crystal & space group & case & method & result & measured \\
\hline
Li2Mn3O6 & C2/m & - & DFT-r2SCAN & atomic volume 9.8 Å³/atom & - \\
NbMoN2 & P63/mmc & - & DFT-PBE & G 228 GPa; Young's modulus 557 GPa & - \\
Fe2O3·2H2O & C2 & - & r2SCAN+U+rVV10 & ΔEf -1.25 eV/atom & - \\
MgF2·4H2O & P21/c & - & r2SCAN+D3 & crystal density 1.79 g/cm3 & - \\
Ir6Ga2B & I4/m & - & DFT-PBE & atomic volume 13.9 Å³/atom & - \\
Sr2CuSbO6 & I4/m & - & DFT-r2SCAN & largest atom-resolved magnetic moment 0.99 μB; volume magnetization μ0M 0.00 T; energetic preference for ferromagnetism over the lowest-lying alternative ordering -57 meV per magnetic atom & - \\
half-Heusler TiPtGe & F-43m & - & r2SCAN, from the elastic constants & polycrystalline P-wave velocity VP 5.08 km/s; vt (polycrystal) 2.60 km/s; Debye temperature θD calculated from elastic constants 331 K & - \\
ZnCoO2 & P3m1 & - & r2SCAN+rVV10 & largest atom-resolved magnetic moment 2.35 μB; volume magnetization μ0M 0.00 T; energetic preference for ferromagnetism over the lowest-lying alternative ordering -71 meV per magnetic atom & - \\
CsAsF6 (cesium hexafluoroarsenate) & F-43m & - & DFT-r2SCAN & K0 7 GPa & - \\
Cs2ZrF6 & Fm-3m & - & r2SCAN0 & calculated bandgap 10.85 eV & - \\
Cs4SnBr6 & R-3c & - & r2SCAN+rVV10 & ΔEf -1.74 eV/atom & - \\
CoAlB & Cmcm & - & DFT-r2SCAN & magnetization M 0.00 μ_B/atom & - \\
Mg3Cd2Te5 & C2 & - & r2SCANh & atomic volume 34.2 Å³/atom & - \\
K2VBr2F4 & I4/mmm & - & DFT-r2SCAN & ΔEf -2.66 eV/atom & - \\
(C4H4N2)(I2) & P-1 & - & r2SCAN+rVV10 & magnetization M 0.00 μ_B/atom & - \\
SrGeB2Se6 & P32 & - & DFT-PBEsol & crystal density 5.02 g/cm3 & - \\
NaTcF6 & R-3 & - & DFT-r2SCAN & G 8 GPa; Young's modulus 19 GPa & - \\
CoVO3 & Cmcm & transition: Curie & r2SCAN+U fit to orders & magnon bandwidth from energy mapping 95 meV; spin wave stiffness coefficient from exchange constants fitted to spin configurations 34 meV Å² & - \\
HfWRe & Cmcm & - & DFT-r2SCAN & atomic volume 17.7 Å³/atom & - \\
ReFeSi & Cmcm & - & DFT-r2SCAN & magnetization M 0.00 μ_B/atom & - \\
NdTcB2O8 & P-1 & - & r2SCAN+rVV10 & K0 28 GPa & - \\
Os3C4O4Br8 & P-1 & - & r2SCAN+rVV10 & calculated smallest valence-to-conduction band separation at the same k-point 1.15 eV & - \\
Ca3AsN & Pnma & - & diffusion Monte Carlo on cohesion (with LDA's fixed nodes, against r2SCAN+rVV10) & diffusion Monte Carlo correction to the cohesive energy -0.40 eV/atom & - \\
CrF3 (chromium trifluoride) & R-3c & - & r2SCAN+U & atomic volume 11.6 Å³/atom & - \\
Nb4O5Cl8 & C2 & - & DFT-HSE06 & calculated smallest valence-to-conduction band separation at the same k-point 1.92 eV & - \\
LiSr4B3N6 & Im-3m & - & DFT-r2SCAN & magnetization M 0.00 μ_B/atom & - \\
YCrB4 & Pbam & no spin & DFT-r2SCAN & calculated bandgap 0.24 eV & YCrB4 (Pbam): band gap 0.17 eV \\
Ba3(BO3)P & P63/mmc & - & r2SCAN+rVV10 & ΔEf -2.54 eV/atom & - \\
Ba2SnBr6 & P-3m1 & - & r2SCAN+rVV10 & atomic volume 38.7 Å³/atom & - \\
TlBa2TaO6 & I4/m & - & r2SCANh & calculated smallest valence-to-conduction band separation at the same k-point 3.88 eV; crystal density 8.47 g/cm3; formation energy with respect to competing phases -44 meV per atom & - \\
PdSe2Br6 & P-1 & - & HSEsol & atomic volume 33.1 Å³/atom & - \\
Lu2MnO4 & Fd-3m & - & r2SCAN+U & calculated bandgap 3.46 eV & - \\